First-principles data

As measured, SrMoO4 (I41/a) has a volume of 14.64 Å³/atom (298 K, diffraction). PET-OMAD-S (machine-learned potential) predicts that scheelite-type SrMoO$_{4}$ has a V/N of 14.4 Å^3/atom.

In the lab, InP (F-43m) at ambient pressure shows a volume of 25.03 Å³/atom (diffraction). PBEsol+D3(BJ) gives zinc blende InP in F$\bar{4}$3m (at 2 GPa) a V/N of 24.4 Å^3/atom.

DFT-PBEsol predicts that TaNbN in P4/nmm has a V/N of 12.8 Å^3/atom.

Measurements on unstrained AlH3 (Pnnm) find a volume of 9.52 Å³/atom (293 K, diffraction). PET-OMat-S (machine-learned potential) gives alpha-AlH$_{3}$ (+1.5% biaxial strain in the (0001) plane) a V/N of 9.0 Å^3/atom.

DFT-PBEsol gives B$_{2}$NP in I$\bar{4}$2d (+1% biaxial strain in the (110) plane) a V/N of 8.6 Å^3/atom.

DFT (r2SCAN) gives Ta$_{3}$Ru$_{2}$Al in P4/mmm a V/N of 16.2 Å^3/atom.

When RhIn (Pm-3m) is measured, the volume is 16.32 Å³/atom (diffraction). DFT (r2SCAN) predicts that CsCl-type RhIn in Pm-3m has a V/N of 16.4 Å^3/atom.

Measurements on CdCl2 (R-3m) find a volume of 24.94 Å³/atom (diffraction). PBE+D3(BJ) gives CdCl$_{2}$ in R$\bar{3}$m a V/N of 24.9 Å^3/atom.

DFT (LDA) gives CaHgO2 in R-3m a V/N of 16.2 Å^3/atom.

DFT (r2SCAN) predicts that WTiCSi in Pmm2 has a V/N of 13.2 Å^3/atom.

PET-OMat-S (machine-learned potential) gives TaAl in Pm$\bar{3}$m a V/N of 16.7 Å^3/atom.

DFT (r2SCAN) gives CaAl$_{2}$C$_{2}$ in P$\bar{3}$m1 a V/N of 13.0 Å^3/atom.

PET-OMAD-S (machine-learned potential) predicts that GaBP$_{2}$ in R3m has a V/N of 15.5 Å^3/atom.

PET-OMAD-S (machine-learned potential) gives BaSr$_{3}$Te$_{4}$ in Pm$\bar{3}$m a V/N of 37.6 Å^3/atom.

Experiment gives Ba (Im-3m) a volume of 63.44 Å³/atom (300 K, diffraction). DFT-PBEsol gives face-centered cubic Ba a V/N of 58.4 Å^3/atom.

When GeO2 (P42/mnm) is measured, the volume is 9.22 Å³/atom (diffraction). DFT-PBEsol gives rutile GeO$_{2}$ in P4$_{2}$/mnm a V/N of 9.4 Å^3/atom.

As measured, Zr3Al (Pm-3m) at ambient pressure has a volume of 21.18 Å³/atom (diffraction). PET-MAD-S 1.6 (machine-learned potential) gives Zr$_{3}$Al in Pm$\bar{3}$m (at 2 GPa) a V/N of 20.7 Å^3/atom.

When NaBr (Fm-3m) is measured, the volume is 26.65 Å³/atom (305 K, diffraction). DFT-PBEsol predicts that B1 NaBr has a V/N of 25.9 Å^3/atom.

When YS (Fm-3m) is measured, the volume is 20.65 Å³/atom (diffraction). DFT-PBEsol predicts that rock salt YS in Fm$\bar{3}$m has a V/N of 20.3 Å^3/atom.

DFT-PBE gives defect chalcopyrite HgGa$_{2}$Te$_{4}$ in I$\bar{4}$ a V/N of 33.7 Å^3/atom.

DFT (r2SCAN) gives YSc2AlN4 in Cmmm a V/N of 11.5 Å^3/atom.

When BP (F-43m) at ambient pressure is measured, the volume is 11.77 Å³/atom (diffraction). PBE+D3 gives zinc blende BP (at 5 GPa) a V/N of 11.5 Å^3/atom.

DFT (r2SCAN) gives Ca$_{3}$SiN in Pm$\bar{3}$m a V/N of 21.9 Å^3/atom.

In experiments on NaNbS2 (P63/mmc), the volume is 17.81 Å³/atom (diffraction). PET-MAD-S 1.6 (machine-learned potential) gives NaNbS$_{2}$ in P6$_{3}$/mmc a V/N of 17.9 Å^3/atom.

Experimentally, Be2C (Fm-3m) has a volume of 6.77 Å³/atom (diffraction). optB86b-vdW predicts that antifluorite Be$_{2}$C has a V/N of 6.8 Å^3/atom.

In the lab, InGaO3 (P63/mmc) at ambient pressure shows a volume of 11.42 Å³/atom (diffraction). PET-MAD-S 1.6+D3(BJ) (machine-learned potential) gives hexagonal InGaO$_{3}$ (at 3 GPa) a V/N of 11.2 Å^3/atom.

DFT (LDA) gives Heusler ZrPd$_{2}$Al a V/N of 15.9 Å^3/atom.

MEAM (force field) gives L12 PtCu$_{3}$ (+1.2% uniaxial strain along [001]) a V/N of 12.7 Å^3/atom.

When GaAs (F-43m) is measured, the volume is 22.59 Å³/atom (diffraction). DFT (r2SCAN) gives zinc-blende GaAs in F-43m a V/N of 22.8 Å^3/atom.

DFT (r2SCAN) gives perovskite Ti$_{3}$AlC a V/N of 14.5 Å^3/atom.

DFT-PBEsol predicts that MgZnSe$_{2}$ in P3m1 (-0.5% biaxial strain in the (0001) plane) has a V/N of 24.0 Å^3/atom.

PET-OMAD-S (machine-learned potential) predicts that zinc-blende GeC in F-43m has a V/N of 11.9 Å^3/atom.